Simulation summary

## cubic RuPtIn2 in No. 225
r2SCAN+rVV10 results
max. atomic moment: 0.70 μB
saturation magnetisation μ_0M_s: 0.00 T
abs(P(EF)): 0.00 %
energy by which FM order is favored over the best competing order: -25 meV per magnetic atom

## trigonal TiV2C3 in No. 164
GGA-PBEsol results
theoretical density: 5.66 g/cm³
decomposition energy ΔEd (compound minus competing phases): 38 meV/atom
density of states at the Fermi level: 0.45 per eV per atom

## tetragonal TaWSi4 in No. 123
r2SCAN, with independent particles results
k_film(365 nm): 2.39
thin-film refractive index (n) at λ = 365 nm: 3.96

## rhombohedral MgZnSc3SbS8 in No. 160, start: r²SCAN, carriers: holes
G0W0@r2SCAN, with spin-orbit coupling where it matters, at 300 K results
valence-band density of states mass from G₀W₀: 3.78 m_e

## rhombohedral NiPtO3 in No. 148, temperature: 300
Boltzmann equation in r2SCAN+U results
remark: without scattering by spins
κl,avg at T = 300 K from r²SCAN+U: 26.3 W m⁻¹ K⁻¹
lattice thermal conductivity along the least conductive direction at 300 K (BTE, r2SCAN+U): 18.76 W m⁻¹ K⁻¹
ratio of maximum to minimum directional lattice thermal conductivity at 300 K from the Boltzmann transport equation with r2SCAN+U: 1.60

## hexagonal ScTiB4 in No. 191
r²SCAN results
average volume per atom: 9 Å³/atom

## trigonal BeGaNS in No. 156
r²SCAN results
G: 89 GPa
E-modulus: 221 GPa

## TlBiP2Se6 in P21
r²SCAN results
average volume per atom: 28 Å³/atom
experiment: TlBiP2Se6 (P21/c): volume = 26.17 Å³/atom (293 K, diffraction)

## CsY7Bi2Te6 in R-3m
r2SCAN+rVV10 results
theoretical density: 6.33 g/cm³
decomposition energy ΔEd (compound minus competing phases): 22 meV/atom
atomisation energy per atom: 4.68 eV per atom
density of states at the Fermi level: 0.32 per eV per atom

## orthorhombic HfZr2O6 in No. 74
HSE results
calculated electronic band gap: 5.6 eV

## cubic K3Sb, temperature: 600, bands: hse06, doping: 21
Boltzmann transport with scattering in proportion to the density of states (r2SCAN's bands fitted to HSE06's, with spin-orbit coupling) results
Seebeck coefficient at 600 K and a hole concentration of 10²¹ cm⁻³ with a scattering rate proportional to the density of states: 169 uV/K

## trigonal Li3Ag2Zn4 (01-12) surface in No. 164
r²SCAN results
specific surface energy: 0.9 J/m^2